DFT results

According to r2SCAN, Co1 Cu1 Ge2 (space group Pmn21, no. 31) (+1% biaxial strain in the (100) plane, other dimensions held) has a calculated bandgap of 0.0 eV.
According to vdW-DF-C09, Fe2 Ni1 Pd1 (space group P4/mmm, no. 123) (+3% biaxial strain in the (001) plane, other dimensions held) has a calculated bandgap of 0.0 eV.
According to HSE06, La2Ti2O7 pyrochlore (+2% biaxial strain in the (001) plane, other dimensions held) has a calculated bandgap of 4.3 eV. Experimentally, unstrained La2Ti2O7 (P21) has an optical gap of 4.0 eV.
At the RPBE level, Si11 Sn1 (space group Pmm2, no. 25) (on the lattice of GeSi11) shows a calculated bandgap of 0.1 eV.
At the r2SCAN level, MoCo2B4 (space group Immm) (-3% uniaxial strain along [001]) shows a calculated bandgap of 0.0 eV.
At the PBE0@PBE level, Al2 Ca1 O6 Sn1 (space group R32, no. 155) shows a calculated bandgap of 3.4 eV.
According to PBE, 10H-SiC (space group P3m1, no. 156) (+3.6% biaxial strain in the (0001) plane, other dimensions held) has a calculated bandgap of 1.8 eV. In experiments on unstrained SiC (6H, P63mc), the band gap is 3.02 eV (0 K, indirect).
At the HSE06@PBE level, Ca4 O1 P1 Sb1 (space group I4mm, no. 107) (+1.6% biaxial strain in the (001) plane, other dimensions held) shows a calculated bandgap of 2.1 eV.
According to LDA, Ca3 Ge1 O1 (space group Pm-3m, no. 221) (on the lattice of Ca3PbO) has a calculated bandgap of 0.0 eV. Measurements on Ca3 Ge1 O1 (Imma) find an optical gap of 0.8 eV (from a Tauc plot for a direct gap, at room temperature, by diffuse reflectance, on a pressed powder).
According to PBEsol, SnSiO4 (space group P2) (on the lattice of TiSiO4) has a calculated bandgap of 2.7 eV.
At the r2SCAN level, Ag2ZnPbS4 (space group I-42m) (+2.4% biaxial strain in the (100) plane) shows a calculated bandgap of 0.0 eV.
At the BLYP level, Al1 Ga1 In5 N7 (space group R3m, no. 160) (+1.2% biaxial strain in the (0001) plane) (remark: doubtful: so small a gap may close between the k-points) shows a calculated bandgap of 0.1 eV.
At the r2SCAN+rVV10 level, Ir1 O4 Pt1 (space group P-3m1, no. 164) (+0.8% biaxial strain in the (0001) plane) shows a calculated bandgap of 0.0 eV.
At the PBEsol level, a sheet of Nb1 S4 W1 shows a calculated bandgap of 0.0 eV.
At the revPBE level, zinc-blende BeS shows a calculated bandgap of 3.2 eV. As measured, BeS (F-43m) has a band gap of 5.5 eV.
At the PBEsol level, Al1 B1 N2 (space group Cm, no. 8) shows a calculated bandgap of 4.1 eV.
According to PBEsol, As1 In2 P1 (space group R3m, no. 160) (remark: doubtful: so small a gap may close between the k-points) has a calculated bandgap of 0.0 eV.
At the GW (G₀W₀@PBE) level, Al3As2Sb (space group P3m1) shows a calculated bandgap of 1.3 eV.
According to optB88-vdW, S1 Se1 Ti1 (space group P3m1, no. 156) (on the lattice of HfSSe) has a calculated bandgap of 0.3 eV.
According to PBE, Fe1 N3 Sr3 (space group P63/m, no. 176) has a calculated bandgap of 0.0 eV.
At the HSE06@PBE level, AgLiTaNbO6 (space group R3) (on the lattice of NaLiTaNbO6) shows a calculated bandgap of 4.5 eV.
At the PBE level, As2 O8 Os1 Ta1 (space group I-4, no. 82) shows a calculated bandgap of 0.0 eV.
At the PBEsol level, La2S3 (space group Pnma) shows a calculated bandgap of 0.8 eV. In the lab, La2S3 (phase not stated) shows a band gap of 3.0 eV.
According to PBEsol, Ni3 Ru1 Si8 (space group C2/m, no. 12) has a calculated bandgap of 0.0 eV.